crystal, space group, case, observed, functional, remark, result
tetragonal CO2, P42/mnm, under 6 GPa, -, DFT (LDA), -, computed smallest valence-to-conduction band gap at the same k-point 6.851 eV
orthorhombic CBr2Te4, Pna21, -, -, r²SCAN0, -, computed smallest valence-to-conduction band gap at the same k-point 2.244 eV
In3Al3P2As4, P3m1, +0.75% biaxial strain in the (0001) plane, -, rSCAN, -, computed smallest valence-to-conduction band gap at the same k-point 1.014 eV
tetragonal Sc3Ga2N5 (scandium gallium nitride), I-4m2, -, -, DFT-r2SCAN, -, computed smallest valence-to-conduction band gap at the same k-point 2.467 eV
orthorhombic MoO3 (molybdenum oxide), Cmcm, "(100) biaxial strain, ε_∥ = +1.6%, ε_⊥ = 0", "MoO3 (orthorhombic alpha-MoO3, Pnma): smallest direct gap 3.2 eV (nanostructure, diffuse reflectance spectroscopy)", DFT-HSE06, -, computed smallest valence-to-conduction band gap at the same k-point 1.908 eV
tetragonal Mg2CdHgTe4 (magnesium cadmium mercury telluride), I-4, "biaxial ε_∥ = -3%, (001) plane", -, DFT-HSE06, -, computed smallest valence-to-conduction band gap at the same k-point 1.915 eV; hole effective mass m_h* harmonically averaged over directions 0.306 m₀; strain energy 8.398 meV atom⁻¹; mean in-plane stress σ_∥ (positive = tensile) -1.307 GPa
orthorhombic Pb3SnS2Se2, Pmm2, +1.5% strain applied along the [100] axis, -, vdW-DF-C09, doubtful: the gap is so narrow that the bands may be crossed or inverted, computed smallest valence-to-conduction band gap at the same k-point 0.072 eV
triclinic C4H16B5NO11, P1, "biaxial ε_∥ = -1.5%, (001) plane", -, rVV10, doubtful: the cell isn't fully relaxed, computed smallest valence-to-conduction band gap at the same k-point 5.224 eV
tetragonal Sn2GeSiN4, I-4, -, -, LAK, doubtful: the gap is so narrow that the bands may be crossed or inverted, computed smallest valence-to-conduction band gap at the same k-point 0.764 eV
monoclinic C10H9BrClNO2, P21, under 8 GPa, -, HSE06+D3, -, computed smallest valence-to-conduction band gap at the same k-point 4.572 eV; hole effective mass m_h* harmonically averaged over directions 2.362 m₀
triclinic C18H16Cl2N4Pd, P-1, under 1 GPa, -, HSE06+D3, -, computed smallest valence-to-conduction band gap at the same k-point 4.241 eV
rhombohedral Au2TeBr6, R-3, -, -, vdW-DF-cx, -, computed smallest valence-to-conduction band gap at the same k-point 1.243 eV